* Tl2UTcO6 [Fm-3m, No. 225]: r²SCAN FM stabilisation energy against the most favourable competing order -52 meV per magnetic atom
* MgMn3Fe8O16 [P-4m2, No. 115]: r²SCAN+U net magnetization 0.89 μB/atom
* monoclinic NO2: HSE06 calculated band gap Eg 4.27 eV
* Ca2Fe2O5 [Ima2, No. 46]: r²SCAN+rVV10 V/N 12.2 Å^3/atom; vs measured: Ca2Fe2O5 (Pnma): volume 12.40 Å³/atom (diffraction)
* AuInCl4 [C2/c, No. 15]: HSE06 calculated smallest direct gap 2.88 eV
* Si3I6Cl2 [C2, No. 5]: rev-vdW-DF2 ΔEf -0.36 eV atom⁻¹
* Cs3CuO3 [P6_3/m, No. 176]: r²SCAN+rVV10 ρ_calc 4.76 g/cm³, cohesive energy 3.34 eV atom⁻¹
* Ba2CuO2Br [R-3m, No. 166]: PBE V/N 26.6 Å^3/atom; vs measured: volume 25.94 Å³/atom (diffraction)
* PbO2 [P321, No. 150]: PBE ρ_calc 9.72 g/cm³, energy relative to competing phases 142 meV per atom, cohesive energy 3.71 eV atom⁻¹, DOS(EF) 0.12 per eV per atom; vs measured: PbO2 (P42/mnm): cohesive energy 970.7 kJ/mol, or 3.354 eV per atom (standard enthalpy of atomisation at 298 K); PbO2 (tetragonal, P42/mnm): density 9375 kg/m³ (293 K)
* Zn2In2S5 [R3m]: r²SCAN+rVV10 ΔEf -0.79 eV atom⁻¹
* SrCaI4 [Imma]: r²SCAN+rVV10 V/N 44.2 Å^3/atom
* NaFeGaF6 [P42nm], element: Na: r²SCAN calculated bandgap after full sodium extraction 2.96 eV
* Ti4Ta2Ni7 [R-3m]: r²SCAN (remark: the magnetic order is undecided) maximum local magnetic moment 0.33 μB, magnetic polarization J 0.00 T, magnitude of the spin polarisation P at the Fermi energy 0.0 %, FM stabilisation energy against the most favourable competing order -2 meV per magnetic atom
* Pb2ThO4 [P4/nmm, No. 129]: r²SCAN+rVV10 elastic shear modulus 36 GPa, Young modulus 87 GPa
* RbSnIBr2 [P4/mbm]: r²SCAN+rVV10 (remark: the crystal is unstable) reaction energy for release of solid iodine 0.49 eV per I atom
* Lu4Ni3 [I-43d, No. 220]: r²SCAN ΔEf -0.30 eV atom⁻¹
* BaInS2Cl [Pmc21]: r²SCAN+rVV10 ΔEf -1.79 eV atom⁻¹
* Ni6Ge2B [P-62m, No. 189]: r²SCAN net magnetization 0.00 μB/atom
* BaFeTeO6 [C2, No. 5]: HSE06 HSE06 band gap 1.51 eV
* AlGeTe [R-3m, No. 166]: r²SCAN+rVV10 ρ_calc 4.47 g/cm³, cohesive energy 3.77 eV atom⁻¹
* NaMnO2 [Pmmn, No. 59]: r²SCAN maximum local magnetic moment 3.20 μB, magnetic polarization J 0.00 T, FM stabilisation energy against the most favourable competing order -108 meV per magnetic atom; vs measured: NaMnO2 (C2/m): ordered moment 2.92 μB (for Mn)
* Mo3Fe2GeN [Fd-3m, No. 227]: LDA net magnetization 0.00 μB/atom
* Ca2TiF6 [I4/mmm]: r²SCAN V/N 12.7 Å^3/atom
* HfZr2I6 [P21/m]: r²SCAN+rVV10 V/N 32.4 Å^3/atom